{"compound": "InGa5P6", "space_group": "P3m1", "method": "r2SCAN", "CBM effective mass [m0]": 0.19}
{"compound": "Fe2ZrO4", "space_group": "Fd-3m", "method": "PET-OMat-S (machine-learned potential)", "softest optical mode frequency at q = 0 (negative if unstable) [cm⁻¹]": 132.3}
{"compound": "ordered W0.5Mo0.5S2", "space_group": "Pmma", "method": "r²SCAN+rVV10", "harmonic mean of the directional hole effective masses [m0]": 0.712}
{"compound": "ordered Sn0.5Si0.5C", "space_group": "P3m1", "method": "PBEsol", "atomic volume [Å³ per atom]": 13.1}
{"compound": "half-Heusler LiZnP", "method": "PBEsol", "incompressibility [GPa]": 70}
{"compound": "GeBi2In2Te7", "space_group": "P-3m1", "method": "SevenNet-0 (machine-learned potential)", "remark": "doubtful: it includes the strain energy of another functional's geometry", "E_form [eV atom⁻¹]": -0.26}
{"compound": "cubic SrTiO3", "space_group": "Pm-3m", "method": "WC", "atomic volume [Å³ per atom]": 11.8, "measured": "volume 11.91 Å³/atom (diffraction)"}
{"compound": "ordered Na0.4Li0.6F", "space_group": "I4/mmm", "system": "(001) biaxial strain, ε∥ = +3%, ε⊥ = 0", "method": "PBEsol", "E(ε) − E(0) [meV per atom]": 6.709, "mean in-plane stress (negative in compression) [GPa]": 3.278}
{"compound": "SbPt7", "space_group": "Fm-3m", "method": "AM05", "atomic volume [Å³ per atom]": 15.5}
{"compound": "La2Mn9Ru5", "space_group": "I-42m", "method": "PBE", "atomic volume [Å³ per atom]": 16.2}
{"compound": "Al6PAs3Sb2", "space_group": "P3m1", "system": "+1.6% biaxial strain in the (10-10) plane, other dimensions held", "method": "PBE", "remark": "doubtful: the gap is so narrow that the bands may be inverted", "CBM effective mass [m0]": 0.11}
{"compound": "PtNiSi2", "space_group": "Pmn21", "system": "under biaxial strain of -2.4% in the (001) plane", "method": "PET-OMat-S (machine-learned potential)", "atomic volume [Å³ per atom]": 13.5}
{"compound": "ordered Cs0.5Rb0.5AgF3", "space_group": "P4/mmm", "system": "P4/mmm ordering, 67% unlike pairs", "method": "PBEsol", "computed band gap [eV]": 0.00}
{"compound": "ordered Si0.5Ge0.5O2", "space_group": "P63mc", "method": "PBE", "remark": "doubtful: it includes the strain energy of another functional's geometry", "E_form [eV atom⁻¹]": -2.14}
{"compound": "DyY", "space_group": "P-6m2", "method": "SCAN", "computed band gap [eV]": 0.00}
{"compound": "Ga2Al2SnO8", "space_group": "C2/m", "system": "+1% uniaxial strain along [001]", "method": "PET-OMAD-S (machine-learned potential)", "atomic volume [Å³ per atom]": 11.1}
{"compound": "NaInO2", "space_group": "R-3m", "system": "same cell size and shape as AgInO2", "method": "PBE+D3(BJ)", "computed smallest valence-to-conduction band gap at the same k-point [eV]": 1.050, "measured": "unstrained NaInO2 (R-3m): band gap 3.85 eV (powder, diffuse reflectance)"}
{"compound": "La2RuAlO6", "space_group": "P4/mmm", "method": "CHGNet 0.3.0 (machine-learned potential)", "atomic volume [Å³ per atom]": 11.9}
{"compound": "Cu2H2OS", "space_group": "Pm", "system": "under biaxial strain of -0.8% in the (001) plane", "method": "PBE", "atomic volume [Å³ per atom]": 11.8}
{"compound": "RhPb", "space_group": "P63/mmc", "method": "r2SCAN", "remark": "without LO-TO splitting", "highest optical phonon frequency at Γ [cm⁻¹]": 179}
{"compound": "SnSiGe2", "space_group": "P3m1", "system": "+3% uniaxial strain along [11-20]", "method": "PET-OMat-S (machine-learned potential)", "atomic volume [Å³ per atom]": 26.5}
{"compound": "ordered Cd0.5Zn0.5WO4", "space_group": "P2", "method": "PBEsol", "computed band gap [eV]": 2.89}
{"compound": "HfTa3O8", "space_group": "P4/mmm", "method": "PBE", "E_form [eV atom⁻¹]": -2.53}
{"compound": "ordered Mg0.25Cd0.125Zn0.625Se", "space_group": "R3m", "system": "under biaxial strain of -3% in the (0001) plane", "method": "PBE", "CBM effective mass [m0]": 0.11}